Crystal; Space group; System; Functional; Volume [Å³/atom]; lab value
Ag44 O15; P2/m; -; DFT-r2SCAN; 15; -
Si3 V2 Zr3; P6_3/mcm; -; DFT-PBEsol; 16; -
Cl2 Cs3 Te4; Cmmm; nonmagnetic calculation; r2SCAN+rVV10; 37; -
KPt3(CN)7; Ama2; -; DFT-r2SCAN; 19; -
Li1 Lu1 O6 Ti2; R3; -; DFT-HSE06; 11; -
CsCd2Sb2; I4/mmm; -; DFT-r2SCAN; 35; -
Ag1 P2; P2_1/c; -; DFT-r2SCAN; 19; volume = 18.76 Å³/atom (diffraction)
N1 O1 P1; Pnma; -; DFT-PBEsol; 15; -
Ag1 Nb1 O3; R3c; -; r2SCAN+rVV10; 12; Ag1 Nb1 O3 (Pbcm): volume = 12.15 Å³/atom (292 K, diffraction)
Li2 O6 Re1 Y1; R3; -; DFT-r2SCAN; 11; -
Bi1 La1 Si1; Cmcm; -; r2SCAN+rVV10; 28; -
Ga2 N8 Si3 Zn3; P-4; -; r2SCAN+rVV10; 10; -